Calculated properties

formula; space group; system; functional; remark; calculated band gap [eV]; experiment
Ag2 Ge1 Hg1 S3 Te1; Cm; biaxial ε_∥ = +1.5%, (001) plane; evGW0@r2SCAN; doubtful; 0.6; -
I2 Se1 Sr2; P-3m1; -; HSE06+D3; -; 3.9; -
Ca1 Mg2 Sb2; P-3m1; -; HSE06 hybrid DFT; -; 1.3; -
S5 Se1 Sr4; Cm; -; OFR2; -; 1.8; -
Be4 Cd3 Se8 Zn1; P1; -; OFR2; -; 2.2; -
Ca2 Pd2 Sn1; Immm; -; HSE06 hybrid DFT; -; 0.0; -
La1 Pt2 Sb2 Sr1; P-3m1; -; HSE12s; -; 0.0; -
Al5P4As; I-4m2; -; r2SCAN+rVV10; -; 1.8; -
CaRhSi5; P4/mmm; -; HSE06 hybrid DFT; -; 0.0; -
Al1 Bi1 Ca2 O6; I4/m; in the Sr2AlBiO6 lattice; HSE06 hybrid DFT; -; 2.5; -
In1 La1 Se2; P21/m; -; DFT (PBEsol); -; 1.0; -
Li1 O8; C2; (001) plane strained biaxially by -2.4%, remaining dimensions unchanged; OFR2; -; 0.0; -
Ti2CoAl3; P4/mmm; on the lattice of Mn2CoAl3; HISS; -; 0.0; -
Bi1 K1 Te2; R3m; -; HSE06 hybrid DFT; -; 1.5; -
Ni1 Si1; Pmmn; +4.5% [010]/[100] shear strain; r2SCAN meta-GGA; -; 0.0; unstrained Ni1 Si1 (Pnma): band gap = 0 eV (a metal, no gap)
Au4 Rb4 S1 Se2 Te1; Imm2; -; vdW-DF3-opt1; -; 1.7; -
CaAuF5; P-1; -1% biaxial strain in the (001) plane; DFT (PBEsol); -; 2.6; -
Cs1 F6 Rb1 Te1; P3; biaxial ε_∥ = +0.5%, (0001) plane; PBEsol+D3(BJ); -; 4.7; -
Al2 Ga2 Ge1 O8; C2/m; -; r2SCAN+D3(BJ)-ATM; -; 3.9; -
Bi2 La2 Lu1 P1 Sb1 Y1; Pm; -; HSE06 hybrid DFT; -; 0.0; -
Mo1 Rh2 Ru4 W1; Amm2; -; DFT-LDA; -; 0.0; -
Mg2CdZnO4; Cm; -0.5% biaxial strain in the (001) plane; HISS; -; 3.8; -
Mg2 Pd3 Y1; P4/mmm; -; HSE12s; -; 0.0; -
Ni1 Ru1; P-3m1; -; HSE06 hybrid DFT; -; 0.0; -
Cu1 Mn3 N1; P-4m2; -; HSE06 hybrid DFT; -; 0.0; -
Au1 Ba1 Mg1; P4/nmm; -; HSE06 hybrid DFT; -; 0.0; -
In1 V2; I4/mmm; +1.5% [001] uniaxial strain; DFT (PBEsol); -; 0.0; -
Co6 Ge1 Si2 Zn3; Cmmm; biaxial ε_∥ = -2%, (001) plane; HSE12; -; 0.0; -
Mg2PbSnTe4; Pmm2; -; WC; -; 0.4; -
Cs1 K1 Li2 S2; P4mm; -; HSE06 hybrid DFT; -; 3.5; -
SiP; R-3m; at 1.5 GPa; evGW@r2SCAN; -; 0.8; SiP (Cmc21) at ambient pressure: band gap = 1.71 eV
Ag1 La1 Si2; Cmcm; -; HSE12s; -; 0.0; -